With mBJ, we obtain for ZrGe$_{2}$SiO$_{8}$ (C2) (biaxially strained by +3% in the (001) plane) a calculated energy gap of 6.64 eV.
With PBE+U, we obtain for intermetallic EuPdAl$_{4}$ (Pmma) an E$_{form}$ of -0.49 eV/atom.
Calculations on an isolated sheet of tungsten molybdenum sulfide (WMoS$_{4}$) (in-plane uniaxial ε = +1.5%, ⊥ shortest lattice translation, other dimensions kept constant) with DFT (LDA) yield a CBM depth below vacuum of 4.53 eV.
With WC, we obtain for thallium silver indium hydride (Tl$_{4}$AgInH$_{8}$) (Cmmm) (at the lattice parameters of Cs$_{4}$AgInH$_{8}$) a calculated energy gap of 0.00 eV.
Calculations on silver tin phosphide (Ag$_{3}$SnP$_{7}$) (P2$_{1}$/m) with DFT-r2SCAN yield a conduction-band effective mass of 0.36 m_e.
Calculations on lead cadmium selenide (PbCdSe$_{2}$) (Pmn2$_{1}$) with DFT-PBEsol yield an E$_{form}$ of -0.46 eV/atom.
With DFT (LDA), we obtain for 1T-titanium diselenide a N(E) within ~0.2 eV of E$_{F}$ of 0.330 states/eV per atom.
With DFT-PBEsol, we obtain for Pb$_{6}$S$_{5}$Se (C2/m) (+3% equibiaxial strain in (100), other strain components zero) an energy difference ΔE with respect to the unstrained lattice of 18.50 meV/atom and an average in-plane normal stress (+ tensile, − compressive) of 3.583 GPa.
With DFT-PBEsol, we obtain for Si$_{2}$CO$_{6}$ (C2) a lattice parameter along the a axis of 7.570 Å, a unit-cell parameter b of 4.842 Å, a c-axis lattice parameter of 5.092 Å, a mass density of 2.922 g/cm3, a mean distance to the closest neighbouring atom of 1.488 Å and a lattice angle β of the conventional cell of 91.17 °.
With DFT-PBE, we obtain for a sheet of VNbS4 (+1% uniaxial strain along a shortest lattice vector) a lattice parameter along the a axis of 3.315 Å, a unit-cell parameter b of 5.646 Å, a mean distance to the closest neighbouring atom of 2.412 Å, a distance between the outermost atomic planes of 3.095 Å, a shortest S–neighbor distance in the first coordination shell of 2.400 Å and a longest S–neighbour distance in the first coordination sphere of 2.471 Å.
With DFT-r2SCAN, we obtain for zirconium niobium nitride (ZrNb$_{5}$N$_{6}$) (Cmmm) (at 12 GPa) a N(E) within ~0.4 eV of E$_{F}$ of 0.413 states/eV per atom.
With PET-OMat-S (machine-learned potential), we obtain for intermetallic WMo$_{4}$ (I4/m) (biaxially strained by +1.5% in the (100) plane) a mean atomic volume of 16.1 Å3/atom.
With DFT-PBE, we obtain for strontium copper antimonide (SrCuSb) (P6$_{3}$/mmc) (uniaxial strain ∥ [0001]: +1%) an energy difference ΔE with respect to the unstrained lattice of 0.447 meV/atom and a uniaxial normal stress (compression negative) of 0.535 GPa.
With SevenNet-0 (machine-learned potential), we obtain for intermetallic EuGa$_{2}$Al$_{2}$ (I4/mmm) a mean atomic volume of 20.4 Å3/atom.
Calculations on hafnium niobium nitride (HfNb$_{4}$N$_{5}$) (Immm) (at 5 GPa) with r2SCAN+rVV10 yield a calculated energy gap of 0.00 eV.
Calculations on LaAgOS (P3m1) (+0.8% biaxial strain in the (0001) plane) with DFT-PBE yield an out-of-plane strain normal to (0001) of -0.260 %.
With GW (G0W0 from PBE), we obtain for indium aluminum nitride (InAlN$_{2}$) (P3m1) (uniaxial strain ∥ [0001]: +1.5%) a calculated energy gap of 1.62 eV. Experimentally, Al0.5In0.5N (alloy, wurtzite, P63mc) has an optical gap of 2.56 eV (film, sputtered on sapphire, degenerate n-type 10^20-10^21 cm-3, Burstein-Moss shifted).
With PBE+U, we obtain for intermetallic Sr$_{2}$EuCu$_{8}$Pb$_{3}$ (Pnnm) an E$_{form}$ of -0.07 eV/atom.
With DFT-PBEsol, we obtain for tantalum niobium oxide (TaNbO$_{5}$) (Pm) (uniaxial strain ∥ [001]: -1%) (remark: doubtful) a conduction-band effective mass of 0.59 m_e.
Calculations on Pb2SrTi3O9 (Amm2) with PBEsol+U yield a conduction-band effective mass of 0.81 m_e.
With revTPSS, we obtain for bismuth iron aluminum oxide (Bi$_{2}$FeAlO$_{6}$) (R3) (+2.4% equibiaxial strain in (11$\bar{2}$0), other strain components zero) a magnetization M of 0.50 μB/atom.
Calculations on Ag (Fm-3m) with DFT-PBEsol yield a polycrystalline transverse sound velocity of 1.830 km/s and a Debye temperature from elastic constants of 240.4 K. Experiment gives it a transverse speed of sound of 1.66 km/s (polycrystal) and a Debye temperature of 215 K (fcc, 298 K).
Calculations on titanium vanadium oxide (TiVO$_{4}$) (I$\bar{4}$m2) (Imm2 before geometry optimization) with DFT (LDA) (remark: doubtful: it includes the strain energy of another functional's geometry) yield an E$_{form}$ of -3.03 eV/atom.
With DFT-PBEsol, we obtain for cadmium zinc oxide (Cd$_{3}$Zn$_{2}$O$_{5}$) (R$\bar{3}$m) a mass density of 7.869 g/cm3, a mean distance to the closest neighbouring atom of 2.229 Å, a lattice parameter along the a axis of 3.183 Å, a c-axis lattice parameter of 39.54 Å and a mean distance d$_{avg}$ of the 6 nearest atoms from the Cd site of 2.329 Å.
With PET-OMAD-S (machine-learned potential), we obtain for Mg$_{4}$SeTe$_{3}$ (Cm) (biaxially strained by +1.5% in the (001) plane) a mean atomic volume of 31.8 Å3/atom.
With DFT-r2SCAN, we obtain for Sr2ScTaO6 (Amm2) (remark: doubtful) a conduction-band effective mass of 0.48 m_e.
Calculations on ZrO2 (P42/nmc) (-2% uniaxial strain along [110]) with PET-OMat-S (machine-learned potential) yield an energy difference ΔE with respect to the unstrained lattice of 5.726 meV/atom and a uniaxial normal stress (compression negative) of -7.875 GPa.
Calculations on indium gallium nitride (InGa$_{2}$N$_{3}$) (P6$_{3}$mc) with DFT-PBEsol yield a calculated energy gap of 0.57 eV.
Calculations on indium aluminum antimonide (In$_{5}$AlSb$_{6}$) (P$\bar{4}$m2) (at 6 GPa) with HSE06@PBE yield a calculated energy gap of 1.19 eV.
Calculations on HfSiTe (hafnium silicon telluride) (P4/nmm) with PBE+D3(BJ) yield a bulk modulus K of 58 GPa.
With rigid-ion Morse (force field), we obtain for magnesium zinc oxide (Mg$_{5}$Zn$_{2}$O$_{7}$) (R$\bar{3}$m) a mean atomic volume of 9.4 Å3/atom.
With AM05, we obtain for intermetallic Na$_{2}$Au (I4/mcm) a calculated energy gap of 0.00 eV.